Calculated properties

orthorhombic KYbMo<sub>2</sub>O<sub>8</sub> (Pbcn)
functional: r²SCAN shifted to the HSE06 gap
onset of direct absorption at 1 per μm: 4.51 eV
theoretical onset above band gap: 0.13 eV
onset of direct absorption at 10 per μm: 7.72 eV
direct absorption at 589 nm: 0.00 per μm
efficiency of an ideal solar cell 0.5 μm thick by direct absorption: 0.0 %

Tl2CuNiF6 (P4/mmm)
functional: r²SCAN+U
volume: 14 Å³ per atom

V12Ga3P (Pmmm)
functional: r²SCAN
mean Bader charge (V): 0.44 e
mean Bader charge (Ga): -1.19 e
mean Bader charge (P): -1.67 e

orthorhombic ScMnGa (Imma)
functional: r²SCAN
largest spin moment within a sphere: 3.50 μB
mean spin splitting in the top 1 eV of filled states: 0.202 eV
mean spin splitting in the bottom 1 eV of empty states: 0.16 eV
largest spin polarisation of a current: 52 %
best other order less best altermagnet: 35 meV per magnetic atom

CsCl-type ThAs
functional: r²SCAN
interband ε2 (3 eV): 21
interband ε2 (5 eV): 14

Sr2Cu4GaGe3 (P-4m2)
functional: r²SCAN
electrons per atom (filled shells, Cu 3d): 9.7
band centre from the Fermi level (filled shells, Cu 3d): -3.29 eV
electrons per atom (filled shells, Ga 4s): 1.4
band centre from the Fermi level (filled shells, Ga 4s): -6.11 eV
electrons per atom (filled shells, Ga 4p): 2.5
band centre from the Fermi level (filled shells, Ga 4p): -2.87 eV

monoclinic SiO<sub>2</sub> (C2/m)
functional: r²SCAN shifted to the HSE06 gap
onset of direct absorption at 1 per μm: 9.14 eV
theoretical onset above band gap: 1.80 eV
onset of direct absorption at 10 per μm: 9.43 eV
direct absorption at 589 nm: 0.00 per μm
efficiency of an ideal solar cell 0.5 μm thick by direct absorption: 0.0 %

RbTlAgI3 (P21/m)
functional: r²SCAN+rVV10
electrons per atom (filled shells, Rb 4p): 6.0
band centre from the valence band top (filled shells, Rb 4p): -9.91 eV
electrons per atom (filled shells, Tl 6s): 2.0
band centre from the valence band top (filled shells, Tl 6s): -3.78 eV
electrons per atom (filled shells, Tl 6p): 0.9
electrons per atom (filled shells, Ag 4d): 9.9

tetragonal WFe<sub>5</sub>Al<sub>4</sub> (P4/mmm)
functional: r²SCAN
theoretical band gap with spin-orbit coupling: 0.00 eV

orthorhombic Ba<sub>2</sub>SnGeTe<sub>5</sub> (Cmc2<sub>1</sub>), Sn-119 Moessbauer spectrometry
functional: r²SCAN+rVV10
isomer shift against CaSnO3 or SnO2 (Sn): 3.22 mm/s
quadrupole splitting (Sn): 0.51 mm/s
field gradient Vzz (Sn): -6.17 ×10²¹ V/m²
field gradient's asymmetry (Sn): 0.17

rhombohedral Sc(IO<sub>3</sub>)<sub>3</sub> (R-3)
functional: HSE06
theoretical least direct gap: 5.28 eV
theoretical band gap with spin-orbit coupling: 5.22 eV
theoretical least direct gap with spin-orbit coupling: 5.22 eV
expt.: Sc(IO3)3 (P63): band gap = 4.52 eV (UV-vis-NIR optical absorption edge)

triclinic BaHf<sub>15</sub>O<sub>31</sub> (P1)
functional: r²SCAN
mean Bader basin volume (Ba): 21.9 Å³
mean Bader basin volume (Hf): 10.0 Å³
mean Bader basin volume (O): 12.7 Å³

La2MnGe4 (Amm2)
functional: r²SCAN
magnetic moment: 0.0 μB per atom

Ca2Ag3Sn5 (Cmc21), 119Sn Mössbauer spectrum
functional: r²SCAN
mean isomer shift against CaSnO3 or SnO2: 2.37 mm/s

orthorhombic K<sub>3</sub>Au<sub>5</sub>Tl (Imma)
functional: r²SCAN
volume: 26 Å³ per atom
expt.: volume = 25.82 Å³/atom (293 K, diffraction)

orthorhombic LaGaOSe<sub>2</sub> (Pca2<sub>1</sub>)
functional: r²SCAN
field gradient Vzz (La): 13.5 ×10²¹ V/m²
field gradient's asymmetry (La): 0.03
quadrupole coupling size (La): 67.3 MHz
highest NQR line (La): 14.4 MHz
field gradient Vzz (Ga): -7.69 ×10²¹ V/m²
field gradient's asymmetry (Ga): 0.46